Compound & Symmetry & System & lab value & Method & Remark & Result \\
\hline
GaAl2N3 & P3m1 & -2% biaxial strain in the (0001) plane & GaAl2N3 (alloy, P63mc): band gap 4.87 eV (film, optical transmittance and reflectance) & mBJ & - & calculated direct band gap 4.118 eV \\
BiInO3 & Pna21 & - & - & v2-sregTM & - & calculated direct band gap 3.316 eV \\
ordered Sc0.75Al0.25N & Cmmm & - & - & HSE03 & - & calculated direct band gap 1.102 eV \\
CdAg2SiTe4 & I-42m & - & - & DFT-HSE06 & - & calculated direct band gap 1.077 eV \\
PtSnS2TeSe & C2/m & -2.4% [010] uniaxial strain & - & HSE06+D3(BJ) & - & calculated direct band gap 1.473 eV \\
MgSbO2F & P2_1/m & - & - & DD-r2SCANH+SOC & - & calculated direct band gap 5.877 eV \\
MgCdZn2O4 & Amm2 & - & - & SCAN & - & calculated direct band gap 1.086 eV \\
CdB2SiO6 & R-3 & - & - & optB86b-vdW & - & calculated direct band gap 4.477 eV \\
ordered Ga0.8Al0.2P0.6As0.4 & Imm2 & - & - & DFT-HSE06 & - & calculated direct band gap 1.963 eV; hole eff. mass (directional harmonic avg.) 0.305 m₀ \\
ordered ZnSn0.75Ge0.25N2 & P1 & - & - & HSE12s & - & calculated direct band gap 2.058 eV \\
Cd3Be3Se2Te4 & P3m1 & - & - & DFT-HSE06 & - & calculated direct band gap 1.164 eV \\
YLaLi2Se4 & P2/m & - & - & DFT-HSE06 & - & calculated direct band gap 2.446 eV \\
ordered LaInTe0.5Se1.5 & Pm & - & - & DFT-HSE06 & - & calculated direct band gap 0.861 eV \\
orthorhombic LaGaO3 & Pnma & +1.5% biaxial strain in the (001) plane & unstrained LaGaO3 (Pnma): band gap 4.4 eV & DFT-PBEsol & - & calculated direct band gap 3.657 eV \\
MgCd2WO6 & R3 & - & - & GW (G₀W₀@HSE06) & doubtful: differences from other cells or methods may come from unequal k-meshes, smearings or other settings & calculated direct band gap 4.251 eV \\
AgC2N3 & Pnma & +1% (001) biaxial strain & - & DFT-r2SCAN & - & calculated direct band gap 4.115 eV \\